PET-OMAD-S (machine-learned potential) run on Al3InP2As2 (#25) finished: bulk modulus = 71 GPa
PBEsol run on AgSF6 (Fm-3m) finished: bulk modulus = 38 GPa
HSE06 run on ScAg2Ga2 (I4/mmm) finished: density of states within about 0.2 eV of the Fermi level = 0.493 states/eV per atom
PBEsol+SOC run on hafnium vanadium oxide HfVO4 (#109) finished: magnetic moment = 0.2 μB/atom
rVV10 run on TiSeTe (#164) finished: density of states within about 0.2 eV of the Fermi level = 0.428 states/eV per atom
r2SCAN run on Ca-Au-Ag compound Ca2AuAg (#123) finished: bulk modulus = 48 GPa
Stillinger-Weber (force field) run on zinc-blende ZnS (#216), +2% biaxial strain parallel to (110) finished: energy relative to the unstrained cell = 4.684 meV/atom, mean in-plane stress, positive in tension = 1.907 GPa
r2SCAN run on In2BAlAs4 (R3m) finished: volume = 23 Å³/atom
PBEsol run on AgCu2AsTe4 (#121), +1.6% biaxial strain parallel to (001), zero out-of-plane strain (remark: without LO-TO splitting) finished: highest zone-center phonon = 183 cm-1
HISS run on Ni-Au-Bi compound NiAuBi3 (#11), strained +4.5% in shear between [010] and [001] finished: density of states within about 0.2 eV of the Fermi level = 0.345 states/eV per atom, energy relative to the unstrained cell = 1.581 meV/atom, shear stress = 0.502 GPa
r2SCAN+rVV10 run on cristobalite-type AlPO4 (I-4), -2% biaxial strain in the (001) plane finished: volume = 14 Å³/atom [experiment: unstrained AlPO4 (P3121): volume = 12.89 Å³/atom (diffraction)]
PET-OMat-S+D3(BJ) (machine-learned potential) run on ordered InI0.5Br0.5 (#2) finished: volume = 39 Å³/atom
WC run on yttrium silver gold telluride Y2AgAuTe (#187), at 1.5 gigapascals finished: volume = 25 Å³/atom
PBEsol run on fct CoPt, -2.4% uniaxial deformation along [110] finished: magnetic moment = 1.1 μB/atom [experiment: unstrained CoPt (P4/mmm): net moment = 1.2 μB/atom]
r2SCAN run on Nb-Ru-Al compound NbRuAl (#63) finished: density = 7.751 g/cm³, mean distance to the nearest neighbour = 2.626 Å, lattice constant a = 4.194 Å, lattice constant b = 8.668 Å, lattice constant c = 5.208 Å, mean distance from the Nb site to its 15 nearest neighbours = 3.008 Å
HSE06 run on Hg2ZnSSe2 (#44) finished: calculated smallest direct gap = 0.637 eV
PET-MAD-S 1.6 (machine-learned potential) run on L12 Au3Cu, -1% biaxial strain parallel to (110) finished: energy relative to the unstrained cell = 1.490 meV/atom, mean in-plane stress, positive in tension = -1.327 GPa
PBEsol run on W-Ru-Pt compound W2RuPt (#139) finished: bulk modulus = 334 GPa
PBEsol run on SrMgAg2Si2 (P-3m1) finished: elastic constant C33 = 89.93 GPa, elastic constant C44 = 30.30 GPa, Poisson's ratio (Hill average) = 0.272, longitudinal speed of sound in a polycrystal = 4.731 km/s, transverse speed of sound in a polycrystal = 2.646 km/s, elastic Debye temperature = 322.3 K
LDA run on Sr-Zn-Al compound Sr2Zn3Al (#187) finished: volume = 23 Å³/atom
HSE06 run on Ti3Ru3C2N4 (#156) finished: calculated band gap = 0.0 eV
HSE06 run on tantalum nitride Ta3N (#187) finished: calculated band gap = 0.0 eV
rev-vdW-DF2 run on ordered Zr0.5Ti0.5 (#187), superlattice with 1/1 periodicity finished: calculated band gap = 0.0 eV
r2SCAN run on BaCaPCl (#160) finished: lowest optical phonon at the zone centre (negative if imaginary) = 88.67 cm⁻¹, mean lattice thermal conductivity at 300 K = 1.323 W/(m K), lattice thermal conductivity across the c axis at 300 K = 1.585 W/(m K), lattice thermal conductivity along the c axis at 300 K = 0.799 W/(m K), mean lattice thermal conductivity at 300 K with a single isotope of each element = 1.328 W/(m K)
HSE06+D3(BJ) run on ZnSbI (#63) (remark: without LO-TO splitting) finished: highest zone-center phonon = 234 cm-1
r2SCAN run on rubidium silver iodide Rb3Ag2I5 (#71) (remark: doubtful: two programs disagree under PBEsol) finished: lattice constant c = 27.38 Å
vdW-DF2 run on wurtzite cadmium selenide (#186), -0.5% biaxial strain parallel to (11-20) finished: energy relative to the unstrained cell = 0.373 meV/atom, mean in-plane stress, positive in tension = -0.275 GPa
LDA run on Y2CN2O2 (#164) finished: mean electronic relative permittivity = 4.102, long-wavelength refractive index (mean over directions) = 2.025, birefringence (extraordinary less ordinary index) = 0.310
PBEsol run on Mn-In compound MnIn (#191), -1% uniaxial deformation along [11-20] finished: density of states within about 0.2 eV of the Fermi level = 1.034 states/eV per atom, spin polarisation near the Fermi level = -49.44 %, largest spin moment on one atom = 2.859 μB, energy relative to the unstrained cell = 0.300 meV/atom, uniaxial stress, positive in tension = -0.701 GPa
LDA run on AlB2N3 (#44), +2% biaxial strain parallel to (010) finished: calculated smallest direct gap = 3.426 eV
HSE06 run on ordered AgBr0.75I0.25 (#121) finished: calculated band gap = 2.4 eV [experiment: AgBr0.75I0.25 (alloy, Fm-3m): band gap = 2.45 eV (4.2 K, analysis of the indirect optical absorption edge)]
HISS run on C16 RhZr2 finished: calculated band gap = 0.0 eV [experiment: band gap = 0 eV (a metal, no gap)]